{"formula": "trigonal Te", "sg": "P3121", "case": "+1% biaxial strain in the (0001) plane, other dimensions held", "xc": "PET-MAD-S 1.6 (machine-learned potential)", "remark": "without LO-TO splitting", "highest zone-center phonon [cm⁻¹]": 139, "observed": "unstrained Te (P3221): highest zone-centre phonon = 142 cm⁻¹ (Raman)"}
{"formula": "MnFePdNi", "sg": "Pmm2", "xc": "PET-OMat-S (machine-learned potential)", "formation energy [eV per atom]": 0.0}
{"formula": "Heusler TiFe2Sn", "case": "+1% (001) biaxial strain", "xc": "DFT-PBE", "volume [Å³ per atom]": 14, "observed": "unstrained TiFe2Sn (Fm-3m): volume = 13.96 Å³/atom (diffraction)"}
{"formula": "PtCuAl2", "sg": "P4mm", "xc": "DFT-r2SCAN", "lattice constant a [Å]": 2.802, "lattice constant c [Å]": 7.273, "density [g/cm³]": 9.088, "mean distance to the nearest neighbour [Å]": 2.579}
{"formula": "GaAs (gallium arsenide)", "xc": "bond-order (force field)", "bulk modulus [GPa]": 75, "observed": "bulk modulus = 75 GPa (cubic)"}
{"formula": "K2AuInI6", "sg": "P4/mmm", "case": "at 2 GPa", "xc": "DFT-PBE", "change in volume [%]": -7.733}
{"formula": "Hf3ZrO8", "sg": "P-4m2", "case": "+1.5% uniaxial strain along [100]", "xc": "HSE06@PBE", "calculated smallest direct gap [eV]": 6.302}
{"formula": "Ge5SiN8", "sg": "I-4", "xc": "rev-vdW-DF2", "calculated band gap [eV]": 1.9}
{"formula": "CaCl2-type platinum dioxide", "case": "-2.4% (001) biaxial strain", "xc": "PET-OMat-S (machine-learned potential)", "volume [Å³ per atom]": 11}
{"formula": "Ca3RuFeO6", "sg": "R-3c", "xc": "DFT-r2SCAN", "largest spin moment on one atom [μB]": 3.810}
{"formula": "CaFeOS", "sg": "Cmc2_1", "case": "-1% (001) biaxial strain", "xc": "DFT-PBE", "volume [Å³ per atom]": 17, "observed": "unstrained CaFeOS (P63mc): volume = 17.29 Å³/atom (293 K, diffraction)"}
{"formula": "ZnBi2Te4", "case": "sheet, +3.6% biaxial strain in its plane", "xc": "DFT-PBE", "ionization energy [eV]": 5.3}
{"formula": "Li2LaCd", "sg": "Fm-3m", "xc": "MACE-MPA-0 (machine-learned potential)", "shear modulus (Hill average) [GPa]": 9.07, "Young's modulus (Hill average) [GPa]": 24.04, "elastic constant C11 [GPa]": 35.60, "elastic constant C12 [GPa]": 16.51, "elastic constant C44 [GPa]": 8.77, "Poisson's ratio (Hill average)": 0.325}
{"formula": "Bi2Te3", "case": "sheet", "xc": "DFT-HSE06", "calculated band gap [eV]": 1.5}
{"formula": "GaAlSe3", "sg": "R-3", "xc": "DFT-PBEsol", "shear modulus (Hill average) [GPa]": 26.57, "Young's modulus (Hill average) [GPa]": 71.45, "elastic constant C11 [GPa]": 128.7, "elastic constant C12 [GPa]": 62.80, "elastic constant C13 [GPa]": 44.14, "elastic constant C33 [GPa]": 129.8}
{"formula": "Al2InGaO6", "sg": "R3", "xc": "DFT (LDA)", "volume [Å³ per atom]": 9}
{"formula": "Ru2GaBi", "sg": "P2_1", "xc": "DFT-r2SCAN", "volume [Å³ per atom]": 17}
{"formula": "NbMoPt6", "sg": "P-6m2", "case": "uniaxial strain ∥ [0001]: -2%", "xc": "DFT-PBEsol", "density of states within about 0.2 eV of the Fermi level [states/eV per atom]": 0.640, "energy relative to the unstrained cell [meV/atom]": 7.301, "uniaxial stress, positive in tension [GPa]": -7.442}
{"formula": "Hg2ZnTe3", "sg": "Imm2", "case": "-0.75% biaxial strain in the (010) plane", "xc": "DFT (LDA)", "longest distance from Zn to its first shell of neighbours [Å]": 2.615, "strain normal to the (010) plane [%]": 0.672}
{"formula": "Ba2TiSnO6", "sg": "Pmm2", "xc": "GW (G₀W₀@PBE)", "calculated band gap [eV]": 3.2}
{"formula": "Hf2IrAgSn2", "sg": "R3m", "case": "uniaxial strain ∥ [1-100]: -0.8%", "xc": "DFT-PBE", "remark": "doubtful", "electron effective mass [electron masses]": 0.43}
{"formula": "Se", "sg": "Pmma", "xc": "DFT (LDA)", "calculated band gap [eV]": 0.0, "observed": "Se (hexagonal, P3121): band gap = 1.74 eV (300 K)"}
{"formula": "SrScIr4", "sg": "F-43m", "xc": "DFT-PBEsol", "lattice constant a [Å]": 7.489, "density [g/cm³]": 14.25, "mean distance to the nearest neighbour [Å]": 2.796, "shortest distance from Sr to its first shell of neighbours [Å]": 3.106, "longest distance from Sr to its first shell of neighbours [Å]": 3.243}
{"formula": "Mg3Zn2S3Se2", "sg": "Cm", "xc": "DFT-PBEsol", "remark": "doubtful", "hole mass (harmonic mean over directions) [m_e]": 0.730}